Sc$_2$Ni$_2$O$_7$ in Fd$\bar{3}$m | PBEsol | CBM effective mass: 0.86 m₀
VWZn in P3m1 | HSE06 | theoretical bandgap energy: 0.0 eV
In$_5$GaP$_3$Sb$_3$ in P3m1 | r²SCAN | heat of formation: -0.2 eV atom⁻¹
CuGeSbSe in R3m | MACE-MPA-0 (machine-learned potential) | elastic stiffness c44: 15.71 GPa | polycrystalline Poisson's ratio ν (Hill average): 0.324 | polycrystalline longitudinal elastic wave velocity v$_l$: 3.685 km s⁻¹ | v$_t$ (polycrystal): 1.881 km s⁻¹ | elastic Debye temperature θ$_D$: 213.8 K
MgZr$_3$C in Pm$\bar{3}$m | SCAN | density of states N(E) averaged over approximately E$_F$ ± 0.2 eV: 0.493 states/eV per atom
CoAu$_5$ in P4/mmm | PBEsol+DMFT | maximum dynamically screened moment of a d shell in the paramagnetic state: 1.798 Bohr magnetons | maximum instantaneous local moment of a d shell: 1.946 Bohr magnetons
C$_{28}$H$_{16}$N$_2$ in C2/c, pressurized to 3 GPa | r2SCAN+D3(BJ) | theoretical E$_g$ (direct): 1.567 eV
Sr2NiWO6 in I4/m, +2% uniaxial strain along [001] | CHGNet 0.3.0 (machine-learned potential) | volume: 13 A^3/atom; vs lab value: unstrained Sr2NiWO6 (I4/m): volume = 12.22 Å³/atom (diffraction)
Fe7TlN2 in P4/mmm | PBEsol+DMFT | theoretical bandgap energy: 0.0 eV
Co8Pt in I4/mmm, +1% uniaxial strain along [110] | HLE17 | net magnetization: 1.6 μ_B/atom
Co$_2$Pt$_5$Ni$_3$Si$_5$ in R3m | r²SCAN | lattice constant a: 3.745 angstrom | lattice parameter c: 52.70 angstrom | D$_{calc}$: 10.97 g/cm3 | mean nearest-neighbour distance: 2.381 angstrom
Sc-Cr-Ir compound ScCrIr6 in P4/mmm, lattice parameters set to TiCrIr6 values | r²SCAN | density of states N(E) averaged over approximately E$_F$ ± 0.2 eV: 0.593 states/eV per atom
CrPt$_2$Al in P4/mmm | PBEsol | density of states N(E) averaged over approximately E$_F$ ± 0.4 eV: 0.487 states/eV per atom | arithmetic mean of the Voigt and Reuss shear moduli: 98.45 GPa | Young's modulus (Voigt–Reuss–Hill average): 254.0 GPa | highest phonon frequency at q = 0 for the cell used in the calculation: 294.5 cm⁻¹ | highest spin moment of any atom: 3.213 Bohr magnetons | polycrystalline Poisson's ratio ν (Hill average): 0.290
fcc aluminium | r²SCAN | theoretical bandgap energy: 0.0 eV; vs lab value: band gap = 0 eV (a metal, no gap)
Cd2Sn2ZnSe5 in R3m, at 3 GPa | PET-MAD-S 1.6 (machine-learned potential) | volume: 23 A^3/atom
Mg$_3$Al$_2$S$_6$ in R3 | r²SCAN | heat of formation: -1.5 eV atom⁻¹
Sr$_3$ZnO$_4$ in Amm2 | r²SCAN (remark: doubtful: two programs disagree under PBEsol) | heat of formation: -2.4 eV atom⁻¹
TaAu$_5$ in P4/mmm, +1.5% uniaxial deformation along [100], cell otherwise fixed | PBEsol | density of states N(E) averaged over approximately E$_F$ ± 0.2 eV: 0.456 states/eV per atom | E$_{strained}$ − E$_{unstrained}$: 2.688 meV per atom | uniaxial stress (tension positive): 3.378 GPa
WFe6Ir in P4/mmm | PBEsol+DMFT | maximum dynamically screened moment of a d shell in the paramagnetic state: 2.019 Bohr magnetons | maximum instantaneous local moment of a d shell: 2.478 Bohr magnetons
PbHg$_2$STe$_2$ in Imm2 | PET-OMat-S (machine-learned potential) (remark: without LO-TO splitting) | highest optical phonon frequency at Γ: 188 cm⁻¹
Zr$_2$NbSi$_2$ in P4/mbm, -3.6% uniaxial deformation along [110], cell otherwise fixed | r²SCAN | density of states N(E) averaged over approximately E$_F$ ± 0.2 eV: 0.378 states/eV per atom | E$_{strained}$ − E$_{unstrained}$: 24.70 meV per atom | uniaxial stress (tension positive): -12.63 GPa
Ti$_4$InCN$_2$ in P$\bar{6}$m2 | AM05 | density of states N(E) averaged over approximately E$_F$ ± 0.2 eV: 0.466 states/eV per atom
V$_3$Mn$_4$Si in R$\bar{3}$m, uniaxial strain ∥ [1$\bar{1}$00]: +2% | PET-OMat-S (machine-learned potential) | volume: 12 A^3/atom
BaRh3Sn2 in P6/mmm, -1% biaxial strain in the (11-20) plane | r²SCAN (remark: doubtful) | E$_{strained}$ − E$_{unstrained}$: 3.151 meV per atom